Simulation summary

| crystal | symmetry | system | measured | theory | volume per atom [Å³/atom] |
|---|---|---|---|---|---|
| HfLiRbF6 | P312 | - | - | HSE | 17 |
| Re3ZrS5Te3 | P3m1 | - | - | r²SCAN+D3(BJ) | 21 |
| Al5Rh4Ti | P4/mmm | -2.25% biaxial strain in the (001) plane | - | r²SCAN | 14 |
| Sn2In3Ag3Cu4 | R3m | - | - | PET-OMat-S (machine-learned potential) | 20 |
| SnCdBeO4 | I-4 | - | - | GGA-PBEsol | 13 |
| CdCr2C | Cm | spins 120° spiral | - | GGA-PBEsol | 12 |
| Ga2AsBi | I-42d | - | - | r²SCAN | 27 |
| NbHf4N4 | I4/m | - | - | HSE | 13 |
| Sc4ZrCd5 | P4/mmm | - | - | HSE | 22 |
| InGa4P2As3 | Imm2 | -3% uniaxial strain along [010] | - | r²SCAN | 22 |
| CuLi4Br5 | R3m | - | - | HSE | 25 |
| copper germanium telluride | Imm2 | at 2 GPa | - | PET-OMat-S (machine-learned potential) | 27 |
| chalcopyrite-type CuPN2 | - | - | - | PBEsol+D3 | 9 |
| Fe2AlB2 | Cmmm | +1.2% uniaxial strain along [100] | unstrained Fe2AlB2 (Cmmm): volume = 9.28 Å³/atom (diffraction) | MS-PBEl | 9 |
| Ni3Sb | P63/mmc | at 15 GPa | Ni3Sb (Pmmn) at ambient pressure: volume = 13.02 Å³/atom (diffraction) | MS1 | 12 |
| TaPt3Se8 | C2/m | - | - | HSE06+D3(BJ) | 20 |
| Au4Ti | Pnma | - | - | GGA-PBEsol | 17 |
| Al4RhLaSi2 | P4/mmm | - | - | vdW-DF3-opt1 | 18 |
| Ta4CrW3N4 | I4mm | - | - | r²SCAN | 12 |
| PtAu5 | P-62m | - | - | HSE | 17 |
| Ga3Ca3Si2SbO14 | P321 | -1.5% biaxial strain in the (0001) plane | - | SevenNet-l3i5 (machine-learned potential) | 13 |
| C18H10Cl2N2O4 | P21/c | - | volume = 10.73 Å³/atom (305 K, diffraction) | rVV10 | 10 |
| TaNb2SiGe5 | C2 | -2.4% biaxial strain in the (001) plane | - | GGA-PBEsol | 15 |
| Ag5PO4Te | P4/nmm | - | - | HSEsol+SOC | 16 |
| TaWIrPt5 | Amm2 | - | - | GGA-PBEsol | 15 |
| ZnCu3Ni4 | I4/mmm | -0.8% biaxial strain in the (100) plane | - | GGA-PBEsol | 11 |
| VNbCaO6 | P1 | - | - | MACE-MPA-0 (machine-learned potential) | 14 |
| Cd4CuPd5 | P4/mmm | +4.5% uniaxial strain along [110] | - | GGA-PBEsol | 16 |
| strontium dioxide | Pnma | +1.6% biaxial strain in the (001) plane | unstrained SrO2 (I4/mmm): volume = 13.76 Å³/atom (diffraction) | GGA-PBEsol | 17 |
| KSbCl4 | C2/m | - | - | r²SCAN+D3(BJ) | 29 |
| SnPd5As2 | Immm | - | - | HSE12s | 17 |
| Pb5ZnS2Te4 | Cm | - | - | GGA-PBEsol | 32 |